crystal & symmetry & case & measured & method & remark & result \\
\hline
orthorhombic FeNiB₂ (010) & Pmn2₁ & 15.3 Å slab & - & DFT-PBE & doubtful: it includes the strain energy of another functional's geometry & surface energy per unit area 2.44 J m-2 \\
tetragonal CoCuAl₂ (110) & P4/mmm & 8.2 Å slab & - & DFT (LDA) & - & N(E) within ~0.2 eV of E_F 0.584 states/eV per atom; maximum local spin moment 0.006 Bohr magnetons \\
cubic In₃GaSb₄ & P4̄3m & - & - & PET-MAD-S 1.6 (machine-learned potential) & - & Voigt–Reuss–Hill shear modulus 21.66 GPa; Hill-averaged Young's modulus 55.74 GPa; stiffness matrix element C11 62.58 GPa; stiffness matrix element C12 34.08 GPa; stiffness matrix element C44 28.68 GPa; Γ-point frequency of the computational cell's topmost phonon branch 192.6 cm⁻¹ \\
orthorhombic Ti₂SeS (100) & Imm2 & 9.9 Å slab & - & DFT-PBEsol & - & N(E) within ~0.2 eV of E_F 0.833 states/eV per atom \\
K2NiF4-type Ba₂RuO₄ (001) & I4/mmm & 13.3 Å slab & - & DFT-PBEsol & - & average nearest-neighbor distance 2.201 Å; distance between the top and bottom atomic planes of the slab 10.75 Å; separation of the closest pair of atoms 1.967 Å \\
hexagonal HfAl (112̄0) & P6̄m2 & 10.7 Å slab & - & r²SCAN+D3(BJ)-ATM & - & work function 3.27 eV \\
monoclinic Hf₂Ti₂CN & Pm & - & - & TPSS & - & N(E) within ~0.4 eV of E_F 0.552 states/eV per atom \\
SnGeSiN4 & P21/m & Ce substituting for Sn, 1 in 4 & - & r²SCAN0 & - & calculated largest eigenvalue gap in the neighborhood of the Fermi level 3.574 eV; calculated HOMO-LUMO energy gap ΔE_HL 3.574 eV \\
orthorhombic Ca₂BiNbO₆ & Amm2 & tungsten at the niobium position (W_Nb), 1 in every 4 substituted & - & DFT-PBE & - & calculated largest eigenvalue gap in the neighborhood of the Fermi level 2.307 eV; calculated HOMO-LUMO energy gap ΔE_HL 0.402 eV \\
rhombohedral Au₅Ga & R32 & neutral vacant gold site (Va_Au) (next to 10 Au and 2 Ga), 24-atom supercell & - & DFT-PBE & - & N(E) within ~0.4 eV of E_F 0.331 states/eV per atom \\
tetragonal BaFe₂S₄ (100) & I4/m & 10.9 Å slab & - & RPBE & doubtful: it includes the strain energy of another functional's geometry & surface energy per unit area 0.00 J m-2 \\
trigonal Ba₂SrTi₃O₉ & P3m1 & bismuth at the titanium position (Bi_Ti) (site 3 of 3), 1 in every 6 substituted & - & DFT-PBE & - & total magnetic moment per cell 1 Bohr magnetons; maximum local spin moment 0.179 Bohr magnetons \\
Ruddlesden-Popper rubidium tetrachlorocadmate (100) & - & 13.0 Å slab & - & DFT-PBE & doubtful: it includes the strain energy of another functional's geometry & surface energy per unit area 0.14 J m-2 \\
trigonal CdHgSTe (112̄0) & P3m1 & 4.5 Å slab & - & DFT-PBEsol & doubtful: it includes the strain energy of another functional's geometry & surface energy per unit area 0.15 J m-2 \\
θ-CuGa₂ & - & - & volume = 15.59 Å³/atom (diffraction) & DFT-PBEsol & - & cell volume per atom 15.1 Å3/atom \\
CoAgAl & P3m1 & - & - & DFT-PBE & - & length of lattice vector a 2.805 Å; lattice constant c 6.392 Å; mass per unit volume 7.387 g/cc; average nearest-neighbor distance 2.548 Å; separation of the closest pair of atoms 2.436 Å \\
orthorhombic CrNb₂CN₂ (010) & Imm2 & 6.5 Å slab & - & DFT-PBEsol & - & surface energy per unit area 1.46 J m-2 \\
orthorhombic TiNbO₄ (100) & Cmmm & 6.6 Å slab & - & vdW-DF-cx & - & work function 4.82 eV \\
monoclinic Sn₃Ge₂ & Cm & neutral vacant tin site (Va_Sn) (site 2 of 6), Ge-rich limit, 30-atom supercell & - & MACE-MPA-0 (machine-learned potential) & - & formation energy 0.61 eV \\
TiS2 & I-42d & (110) surface, 9.5 Å film & - & DFT-PBEsol & - & average nearest-neighbor distance 2.236 Å; distance between the top and bottom atomic planes of the slab 7.922 Å; separation of the closest pair of atoms 2.197 Å \\
trigonal PdNiBiSb & P3m1 & - & - & PET-OMat-S (machine-learned potential) & - & stiffness matrix element C44 39.09 GPa; ν (Hill average) 0.362; longitudinal wave speed c_L in a polycrystal 3.547 km s⁻¹; shear sound speed (polycrystalline) 1.652 km s⁻¹; elastic Debye temperature θ_D 202.8 K \\
akimotoite (magnesium metasilicate) & - & - & shear modulus = 132 GPa (ilmenite structure, 298 K, isotropic average), C11 = 472 GPa (ilmenite structure, 298 K), C12 = 168 GPa (ilmenite structure, 298 K), C13 = 70 GPa (ilmenite structure, 298 K), C33 = 368 GPa (single crystal, Brillouin spectroscopy at room conditions); MgSiO3 (phase not stated): Young's modulus = 90 GPa (ceramic) & SevenNet-0 (machine-learned potential) & - & Voigt–Reuss–Hill shear modulus 109.9 GPa; Hill-averaged Young's modulus 274.4 GPa; stiffness matrix element C11 410.0 GPa; stiffness matrix element C12 146.7 GPa; stiffness matrix element C13 64.05 GPa; stiffness matrix element C33 305.0 GPa \\
Cd4Se3S & P-43m & - & - & HSE06@PBE & - & calculated largest eigenvalue gap in the neighborhood of the Fermi level 1.364 eV; calculated HOMO-LUMO energy gap ΔE_HL 1.364 eV \\
monoclinic Bi₄Sb₄Te₅Se₇ & P2/m & - & - & RPBE+D3 & - & calculated bandgap energy 0.00 eV \\